formula & symmetry & system & method & remark & result & measured \\
\hline
K2ScTlCl6 & R3 & Ba substituting for K (site 1 of 2), 1 in 8 & DFT (PBEsol) & - & calculated widest gap in the density of states around EF 3.508 eV; calculated energy separation between the highest filled and lowest empty states 0.000 eV & - \\
Tl₂PbZrS₄ & C2/c, #15 & - & MS1 & - & calculated widest gap in the density of states around EF 1.208 eV; calculated energy separation between the highest filled and lowest empty states 1.208 eV & - \\
InBiO₄ & P2/c, #13 & - & B3LYP & - & calculated widest gap in the density of states around EF 1.568 eV; calculated energy separation between the highest filled and lowest empty states 1.568 eV & - \\
trirutile-type MgBi₂O₆ & - & - & HSE06 hybrid DFT & - & calculated widest gap in the density of states around EF 0.986 eV; calculated energy separation between the highest filled and lowest empty states 0.986 eV & band gap 1.8 eV (powder, optical band gap) \\
Ge-III & - & substitutional Se (site 1 of 2), on 1 of 48 sublattice sites & HSE06 hybrid DFT & - & calculated widest gap in the density of states around EF 0.617 eV; calculated energy separation between the highest filled and lowest empty states 0.000 eV & - \\
RuSi₄P₄ & P1, #1 & substitutional Pb impurity at the P site (site 2 of 4), on 1 of 16 sublattice sites & HSE06 hybrid DFT & - & calculated widest gap in the density of states around EF 0.917 eV; calculated energy separation between the highest filled and lowest empty states 0.341 eV; total magnetization of the cell 1 Bohr magnetons; largest atomic spin magnetic moment 0.191 Bohr magnetons & undoped RuSi4P4 (P1): optical gap 1.9 eV (at an unstated temperature, by diffuse reflectance) \\
LiTaRuSi & F4̄3m, #216 & - & HSE06 hybrid DFT & - & calculated widest gap in the density of states around EF 1.131 eV; calculated energy separation between the highest filled and lowest empty states 1.131 eV & - \\
keatite (SiO2) & P43212 & neutral Si vacancy (site 2 of 2), 36-atom cell & HSE06 hybrid DFT & - & calculated widest gap in the density of states around EF 3.279 eV; calculated energy separation between the highest filled and lowest empty states 3.015 eV; total magnetization of the cell 4 Bohr magnetons; largest atomic spin magnetic moment 0.760 Bohr magnetons & undoped SiO2 (quartz, P3121): band gap 9.0 eV (approximate) \\
Y₃O₄Br & Cmcm, #63 & substitutional I impurity at the Br site, on 1 of 4 sublattice sites & DFT-LDA & - & calculated widest gap in the density of states around EF 4.228 eV; calculated energy separation between the highest filled and lowest empty states 4.228 eV & - \\
monoclinic Ag₂CO₃ & - & substitutional Ni impurity at the Ag site, on 1 of 12 sublattice sites & DFT-LDA & doubtful & calculated widest gap in the density of states around EF 0.293 eV & undoped Ag2CO3 (monoclinic, P21/m): band gap 2.5 eV \\
CsLaTe₂ & R3m, #160 & substitutional As impurity at the Te site (site 1 of 2), on 1 of 14 sublattice sites & DFT (PBEsol) & - & calculated widest gap in the density of states around EF 1.540 eV; calculated energy separation between the highest filled and lowest empty states 0.000 eV & - \\
CuCoNiO₄ & Imma, #74 & - & PBE0 & doubtful: a missing or small moment may come from starting with too little spin, or none & calculated widest gap in the density of states around EF 1.415 eV; calculated energy separation between the highest filled and lowest empty states 1.415 eV & - \\